Computed values

ordered Si0.5Ge0.5 (P-3m1, no. 164) was studied in mBJ, where its computed largest eigenvalue gap in the neighborhood of the Fermi level equals 0.844 eV and its computed E_gap (HOMO-LUMO) equals 0.844 eV. In the lab, Si0.5Ge0.5 (alloy, amorphous) shows an optical gap of 1.43 eV (film, hydrogenated a-Si,Ge:H, about 50 at.% Ge, magnetron sputtered, Tauc plot). SiCO4 (C2221, no. 20) was studied in PBE, where its isotropic aggregate VS equals 4.861 km/s and its elastic Debye temperature θD equals 719.5 K. C(1 1 1) (Fd-3m, no. 227) (10.3 Å film, hydrogen-capped) was studied in HSE06@PBE, where its computed E_gap equals 3.45 eV. In experiments on bulk C (diamond, Fd-3m), the band gap is 5.5 eV. Na2Ag3Cl5 (C2/m) was studied in PET-OMAD-S (machine-learned potential), where its min. optical phonon freq. at Γ (imag. as negative) equals 42.59 cm⁻¹. Within PBE, a neutral Al vacancy defect (Vac(Al)) in Ti3AlN4 (P3m1, no. 156) (32-atom cell) is found to have a density of states within about 0.4 eV of the Fermi energy of 0.429 states/eV per atom. A neutral O vacancy defect (Va(O)) (next to 1 Nb and 2 V) in VNbO4 (Imm2, no. 44) (24-atom cell) was studied in HSEsol, where its net spin magnetisation per cell equals 8 Bohr magnetons and its largest atomic spin magnetic moment equals 1.354 Bohr magnetons. Within HSE06@PBE, zinc-blende ZnS(1 1 0) (5.8 Å film) is found to have an E_vac − E_CBM of 3.35 eV. In the lab, the (110) surface of ZnS (F-43m) shows an electron affinity of 3.8 eV ((110) face, photoemission ionisation energy minus band gap). Within PBEsol, AuGaTe2 (R3m, no. 160) (remark: doubtful) is found to have an average band velocity magnitude at EF of 4.455 10⁵ m/s. CdHgSTe (P3m1) (under +0.8% of biaxial strain in the (0001) plane (on the ordered crystal's own axes)) was studied in PBE, where its computed largest eigenvalue gap in the neighborhood of the Fermi level equals 0.305 eV and its computed E_gap (HOMO-LUMO) equals 0.000 eV. Within vdW-DF-cx, CdHgSSe(11-20) (P3m1, no. 156) (4.3 Å film) is found to have a computed E_gap of 2.07 eV. Within PBE, LiC(0 1 0) (Immm, no. 71) (9.6 Å film) (remark: doubtful: it includes the strain energy of another functional's geometry) is found to have a surface energy γ of 0.93 J m-2. Within SevenNet-0 (machine-learned potential), L12 Pd3Pt is found to have a cell volume per atom of 15.5 Å³ per atom.